C5H6N4O5 (P21/c, No. 14)
functional: r2SCAN+rVV10
calculated bandgap energy: 2.9 eV

Mg3TiO2(BO3)2 (Pmc21, No. 26)
functional: HSE06
calculated bandgap energy: 4.2 eV

SrSb2B4O12 (C2/c, No. 15)
functional: HSE06
calculated bandgap energy: 5.4 eV

K4NpPu3O12 (C2/m, No. 12)
functional: HSE06
calculated bandgap energy: 1.9 eV

Hf3Mn2Rh (P4/mmm, No. 123)
functional: r²SCAN
calculated bandgap energy: 0.0 eV

Na4SrSb2 (R-3m, No. 166)
functional: HSE06
calculated bandgap energy: 1.3 eV

Ca5Bi3 (P63/mcm, No. 193)
functional: HSE06
calculated bandgap energy: 0.0 eV

BaCuPuSe3 (Cmcm, No. 63)
functional: r2SCAN+rVV10
calculated bandgap energy: 0.4 eV

C18H20N2S2 (P-1, No. 2)
functional: HSE06
calculated bandgap energy: 3.5 eV

barium disulfide (I4/mcm, No. 140)
functional: HSE06
calculated bandgap energy: 2.4 eV
experimental value: BaS2 (C2/c): band gap 2.72 eV (nanostructure, diffuse reflectance)

Zn2Fe3RhO8 (R-3m)
functional: GW (G₀W₀@r2SCAN)
calculated bandgap energy: 2.1 eV

NbIr6Zn5 (Cmmm, No. 65)
functional: r²SCAN
calculated bandgap energy: 0.0 eV

Cs2AgCuF6 (I4/mmm)
functional: HSE06
calculated bandgap energy: 1.7 eV

C9H11N3O2S (P-1)
functional: r2SCAN+rVV10
calculated bandgap energy: 2.1 eV

C14H16O2 (P21, No. 4)
functional: HSE06
calculated bandgap energy: 5.2 eV

Tl3CeU2Se6 (C2/m)
functional: HSE06
calculated bandgap energy: 1.4 eV